Calculated properties

Within PET-MAD-S 1.6 (machine-learned potential), orthorhombic Ta2O5 (tantalum pentoxide) (Cmmm) (+2.25% biaxial strain in the (001) plane) (remark: without LO-TO splitting) is found to have a highest-frequency Γ mode without LO–TO splitting of 733 1/cm.
In the lab, NbC (Fm-3m) shows a zone-centre TO phonon of 17 THz (zone-centre optical mode, TO and LO not distinguished). NbC (P-6m2) was studied in PET-OMAD-S (machine-learned potential) (remark: without LO-TO splitting), where its highest-frequency Γ mode without LO–TO splitting equals 471 1/cm.
B2 AlRu (Pm-3m) (on the lattice of TiRu) was studied in DFT (PBE) (remark: without LO-TO splitting), where its highest-frequency Γ mode without LO–TO splitting equals 263 1/cm.
Within SevenNet-l3i5 (machine-learned potential), rhombohedral MgHgSe2 (R3m) (on the lattice of MgHgS2) (remark: without LO-TO splitting) is found to have a highest-frequency Γ mode without LO–TO splitting of 323 1/cm.
Within PET-MAD-S 1.6 (machine-learned potential), trigonal Ga2AlP2Sb (P3m1) (remark: without LO-TO splitting) is found to have a highest-frequency Γ mode without LO–TO splitting of 427 1/cm.
Within MACE-MPA-0 (machine-learned potential), cubic perovskite cesium lead fluoride (-1% biaxial strain in the (001) plane) (remark: without LO-TO splitting) is found to have a highest-frequency Γ mode without LO–TO splitting of 165 1/cm.
rhombohedral Al4PAs3 (R3m) (on the lattice of Ga4PAs3) was studied in GFN1-xTB (tight binding) (remark: without LO-TO splitting), where its highest-frequency Γ mode without LO–TO splitting equals 362 1/cm.
tetragonal BaCuSnS4 (I4mm) was studied in SevenNet-l3i5 (machine-learned potential) (remark: without LO-TO splitting), where its highest-frequency Γ mode without LO–TO splitting equals 286 1/cm.
rhombohedral GaBP2 (R3m) (+0.8% biaxial strain in the (0001) plane) was studied in PET-OMat-S (machine-learned potential) (remark: without LO-TO splitting), where its highest-frequency Γ mode without LO–TO splitting equals 711 1/cm.
Within GFN1-xTB (tight binding), a 2D slab of WS2 (tungsten disulfide) (+1% biaxial strain in its plane) (remark: without LO-TO splitting) is found to have a highest-frequency Γ mode without LO–TO splitting of 443 1/cm.
Within r2SCAN meta-GGA, cubic Li3Ag (Fm-3m) (+0.8% biaxial strain in the (001) plane) (remark: without LO-TO splitting) is found to have a highest-frequency Γ mode without LO–TO splitting of 361 1/cm.
In experiments on ZnSiP2 (I-42d), the highest zone-centre phonon is 494 cm⁻¹ (optical phonon spectroscopy). trigonal ZnSiP2 (zinc silicon phosphide) (P3m1) was studied in PET-OMat-S (machine-learned potential) (remark: without LO-TO splitting), where its highest-frequency Γ mode without LO–TO splitting equals 499 1/cm.
RuB2 (Pmmn) (-2.4% uniaxial strain along [100]) was studied in PET-MAD-S 1.6 (machine-learned potential) (remark: without LO-TO splitting), where its highest-frequency Γ mode without LO–TO splitting equals 827 1/cm.
Within DFT (PBE), cubic Sr6N2BiAs (Fm-3m) (on the lattice of Sr6N2BiSb) (remark: without LO-TO splitting) is found to have a highest-frequency Γ mode without LO–TO splitting of 368 1/cm.
As measured, SiC (3-layer polytype, F-43m) has a highest zone-centre phonon of 795 cm⁻¹ (Raman). 2H-silicon carbide was studied in DFT (PBE) (remark: without LO-TO splitting), where its highest-frequency Γ mode without LO–TO splitting equals 816 1/cm.
Within r2SCAN meta-GGA, GaAlBi2 (P3m1) (remark: without LO-TO splitting) is found to have a highest-frequency Γ mode without LO–TO splitting of 289 1/cm.
Within PET-MAD-S 1.6 (machine-learned potential), monoclinic Zr2TiN3 (C2/m) (remark: without LO-TO splitting) is found to have a highest-frequency Γ mode without LO–TO splitting of 538 1/cm.
Within PET-MAD-S 1.6+D3(BJ) (machine-learned potential), Al2PSb (P3m1) (on the lattice of Al2AsSb) (remark: without LO-TO splitting) is found to have a highest-frequency Γ mode without LO–TO splitting of 385 1/cm.
rhombohedral Ba2LaTaO6 (R-3) (+3% biaxial strain in the (0001) plane) was studied in r2SCAN meta-GGA (remark: without LO-TO splitting), where its highest-frequency Γ mode without LO–TO splitting equals 749 1/cm.
trigonal K2NaNb3Se9 (P3m1) was studied in MACE-MPA-0+D3(BJ) (machine-learned potential) (remark: without LO-TO splitting), where its highest-frequency Γ mode without LO–TO splitting equals 279 1/cm.
Within MACE-MPA-0 (machine-learned potential), rhombohedral LuNbC2 (R-3m) (remark: without LO-TO splitting) is found to have a highest-frequency Γ mode without LO–TO splitting of 598 1/cm.
trigonal InGaN2 (P3m1) (-4.5% uniaxial strain along [1-100], other dimensions held) was studied in MACE-MPA-0 (machine-learned potential) (remark: without LO-TO splitting), where its highest-frequency Γ mode without LO–TO splitting equals 667 1/cm.
Within DFT (PBE), θ-tantalum nitride (P-6m2) (remark: without LO-TO splitting) is found to have a highest-frequency Γ mode without LO–TO splitting of 529 1/cm.
Zr2IrRuNi2Si4 (C222) was studied in PET-OMat-S (machine-learned potential) (remark: without LO-TO splitting), where its highest-frequency Γ mode without LO–TO splitting equals 499 1/cm.